{"formula": "Cu4Mo5O17 (1-10) surface", "sg": "P-1", "xc": "r2SCAN meta-GGA", "surface energy [J/m²]": 0.40}
{"formula": "MgCdS2 (113) surface", "sg": "P-4m2", "xc": "r2SCAN+rVV10", "surface energy [J/m²]": 0.84}
{"formula": "natroxalate (Na2C2O4)", "xc": "the RPA on the volume (on PBEsol's orbitals)", "volume by the RPA [Å³ per atom]": 11.72, "measured": "volume 11.92 Å³/atom (295 K, diffraction)"}
{"formula": "CoB", "sg": "Pnma", "case": "(211) surface, no spin", "xc": "r2SCAN meta-GGA", "work function [eV]": 5.09}
{"formula": "CdMnS2", "sg": "P3m1", "xc": "r2SCAN+DMFT at 600 K, paramagnetic", "largest instantaneous local moment along one axis by DMFT [μB]": 4.79, "paramagnet's largest lasting local moment along one axis by DMFT [μB]": 4.77, "gap of the paramagnet by DMFT [eV]": 2.44, "measured": "Mn0.5Cd0.5S (alloy): optical gap 2.24 eV (powder, direct-gap plot, (αhν)^2, diffuse reflectance Tauc plot)"}
{"formula": "LiY2AlO (101) surface", "sg": "P4/mmm", "xc": "r2SCAN meta-GGA", "surface energy [J/m²]": 1.37}
{"formula": "CaPd3O4", "sg": "Pm-3n", "xc": "HSE06 with spin-orbit coupling", "computed band gap [eV]": 0.26, "measured": "band gap 0.25 eV (cubic NaPt3O4-type, ceramic, transport measurements)"}
{"formula": "ilmenite-type LiAsO3", "sg": "R-3", "xc": "HSE06 hybrid DFT", "computed band gap [eV]": 5.91}
{"formula": "LuInO3", "sg": "Ibca", "xc": "r2SCANh", "computed band gap [eV]": 3.45}
{"formula": "Nb3AlC2", "sg": "P63/mmc", "xc": "r2SCAN, quasi-harmonic to first order", "thermal expansion along c at 300 K by r2SCAN [10⁻⁶/K]": 4.8}
{"formula": "Ni4Zn", "sg": "I4/m", "xc": "r2SCAN meta-GGA", "largest atomic moment [μB]": 0.60, "magnetisation [T]": 0.46, "size of the spin polarisation at Fermi level [%]": 56, "lead of parallel spins over the best other order [meV per magnetic atom]": 28}
{"formula": "TeCl (001) surface", "sg": "C2/m", "xc": "r2SCAN+rVV10", "surface energy [J/m²]": 0.14}
{"formula": "AgSbS", "sg": "Pnma", "xc": "r2SCAN+rVV10", "volume [Å³ per atom]": 26.6}
{"formula": "La3AlS6 (021) surface", "sg": "Cmc21", "xc": "r2SCAN meta-GGA", "surface energy [J/m²]": 0.61}
{"formula": "Cu2BeGeTe4", "sg": "I-42m", "xc": "HSE06+D3", "computed least direct gap [eV]": 0.47, "computed band gap with spin-orbit coupling [eV]": 0.00, "density [g/cm³]": 6.11, "energy above competing phases [meV/atom]": 28}
{"formula": "Fe5Al4Si (103) surface", "sg": "P4/mmm", "xc": "r2SCAN meta-GGA", "work function [eV]": 4.36}
{"formula": "Li2NiGe2", "sg": "I41/amd", "xc": "the RPA on the bulk modulus (on r2SCAN's orbitals)", "bulk modulus by the RPA [GPa]": 78.7}
{"formula": "KMgP", "sg": "P4/nmm", "xc": "r2SCAN meta-GGA", "density [g/cm³]": 2.09, "energy above competing phases [meV/atom]": -167, "cohesive energy [eV/atom]": 2.79}
{"formula": "Sc3SiN2 (10-11) surface", "sg": "P63/mmc", "xc": "r2SCAN meta-GGA", "surface energy [J/m²]": 1.63}
{"formula": "Ti2ZnGa3", "sg": "Cmmm", "case": "(151) surface", "xc": "r2SCAN meta-GGA", "surface energy [J/m²]": 1.59}
{"formula": "SnVO2", "sg": "C2/m", "xc": "r2SCAN+U", "density [g/cm³]": 6.14, "energy above competing phases [meV/atom]": 111, "states at Fermi level [per eV per atom]": 0.12}
{"formula": "GaHf3N2", "sg": "P-6m2", "xc": "r2SCAN meta-GGA", "magnetic moment [μB per atom]": 0.00}
{"formula": "ZnAu2(CN)4", "sg": "C2/c", "xc": "r2SCAN+rVV10", "density [g/cm³]": 5.07, "energy above competing phases [meV/atom]": 319, "cohesive energy [eV/atom]": 5.14}
{"formula": "ZnZr6N3 (30-1) surface", "sg": "P21/m", "xc": "r2SCAN meta-GGA", "surface energy [J/m²]": 1.70}